Calculated properties

In6AlN7 [C2/m] was studied in DFT (PBE), where its E_form equals 0.19 eV atom⁻¹. Within PET-OMat-S (machine-learned potential), Mg2Zn3O5 [R3m] (+0.8% biaxial strain in the (0001) plane) is found to have an E_strain of 1.163 meV atom⁻¹ and a ⟨σ∥⟩ (tension positive) of 1.874 GPa. Within PBEsol+D3(BJ), berndtite (SnS2) [P-3m1] (remark: without LO-TO splitting) is found to have a highest-frequency Γ mode without LO–TO splitting of 338 cm^-1. Experimentally, SnS2 (P-3m1) has a highest zone-centre phonon of 339 cm⁻¹ (single crystal, room-temperature far-infrared reflectivity). L12 PtNi3 [Pm-3m] was studied in EAM (force field), where its B0 equals 211 GPa. Within DFT (PBE), NbO2 [Pbca] (biaxial ε∥ = -2%, (001) plane) is found to have a D(E) averaged from about 0.4 eV below to about 0.4 eV above EF of 0.536 states/eV per atom, an E_strain of 12.76 meV atom⁻¹ and a ⟨σ∥⟩ (tension positive) of -9.129 GPa. Within PET-MAD-S 1.6 (machine-learned potential), Ti3Zr2N5 [R-3m] (biaxial ε∥ = -1%, (0001) plane) is found to have an E_strain of 2.518 meV atom⁻¹ and a ⟨σ∥⟩ (tension positive) of -3.861 GPa. ZnCdS2 [P3m1] was studied in GW (G0W0@PBEsol), where its theoretical min. direct gap equals 2.371 eV. A two-dimensional structure of TiSSe (at the lattice parameters of HfSSe) was studied in hybrid DFT (HSE06), where its theoretical min. direct gap equals 0.928 eV. Within DFT (PBE), InNaGeS4 [P6_3] (pressurized to 2 GPa) is found to have a ΔV/V of -7.950 %. TiNi3Al8 [C222] was studied in DFT (PBEsol), where its ρ equals 4.088 g cm⁻³, its mean NN distance equals 2.487 Å, its unit-cell parameter a equals 5.024 Å, its b equals 8.516 Å, its unit-cell parameter c equals 8.351 Å and its ⟨dNN⟩ (Ni site, 10-fold coordination) equals 2.517 Å. Within rev-vdW-DF2, beta-Pb3P2O8 [R-3m] (+3% biaxial strain in the (11-20) plane) is found to have a strain perpendicular to the (11-20) plane of -2.470 %. Mg3Hg3S4Se2 [Cm] was studied in DFT (PBEsol), where its E_form equals -0.70 eV atom⁻¹. A two-dimensional structure of CrBr3 was studied in DFT (LDA), where its magnetic moment equals 0.75 μB/atom. Within DFT (PBE), Pd2B [I4/mcm] is found to have a D(E) averaged from about 0.2 eV below to about 0.2 eV above EF of 0.398 states/eV per atom. WMo2VS8 [P3m1] (+3% biaxial strain in the (0001) plane, other dimensions held) was studied in PBE+D3(BJ), where its magnetic moment equals 0.07 μB/atom. Within hybrid DFT (HSE06), Mo4AlS8 [F-43m] is found to have a theoretical VBM–CBM gap of 0.00 eV.